formula, symmetry, system, functional, remark, result, experimental value
Ti3Pt, Cmcm, lattice fixed to that of Hf3Pt, r²SCAN, -, density of states within about 0.2 eV of the Fermi level 1.446 states/eV per atom, -
W2Fe3Si, P63/mmc, spins parallel, r²SCAN, -, magnetic moment 1.25 μB/atom, -
H6InGaN2F6, Cm, +1% biaxial strain parallel to (001), GGA-PBEsol, -, "energy relative to the unstrained cell 0.064 meV/atom; mean in-plane stress, positive in tension 0.555 GPa", -
Ag2Cu4Al, R3m, -, EAM (force field), -, lowest optical phonon at the zone centre (negative if imaginary) 37.35 cm⁻¹, -
CuInSe2, C2/m, "50% unlike-species pairs, P2/m ordering", vdW-DF-C09, doubtful: it includes the strain energy of another functional's geometry, energy relative to the R-3m order -0.020 meV/atom, -
Cs2LiRhF6, P-3m1, -, DD-r2SCANH, -, computed smallest direct gap 7.839 eV, -
Pb2Si3O8, C2/m, -, MACE-MPA-0 (machine-learned potential), without LO-TO splitting, highest zone-center phonon 781 cm-1, -
CsCl-type AgSc, -, -0.5% biaxial strain parallel to (001), PET-OMat-S (machine-learned potential), -, "energy relative to the unstrained cell 0.155 meV/atom; mean in-plane stress, positive in tension -0.237 GPa", -
Nb2TiTaC4, P3m1, -, HSEsol+SOC, -, computed band gap 0.00 eV, -
Ni2Au4Cu3Sn3, P3m1, -, PET-OMat-S (machine-learned potential), without LO-TO splitting, highest zone-center phonon 205 cm-1, -
Mg2Ni8ZnAu, P-4m2, -, N12, -, computed band gap 0.00 eV, -
Ca3In2O6, I4/mmm, -, MACE-MPA-0+D3(BJ) (machine-learned potential), -, formation energy -2.37 eV/atom, -
C8H6S2, P2_1/c, -, r2SCAN+rVV10, -, volume 11.4 Å³/atom, "volume = 11.96 Å³/atom (173 K, diffraction)"
TaOsAgO6, P312, +2% biaxial strain in the (0001) plane, PET-OMat-S (machine-learned potential), -, volume 13.5 Å³/atom, -
C5H4N2O3Se2, P-1, at 1.5 GPa, HSE06+D3, -, computed smallest direct gap 3.202 eV, -
Cd2Hg2ZnSe3S2, Cm, +2% biaxial (100) strain at constant perpendicular cell length, PET-OMat-S (machine-learned potential), -, "energy relative to the unstrained cell 7.143 meV/atom; mean in-plane stress, positive in tension 2.000 GPa", -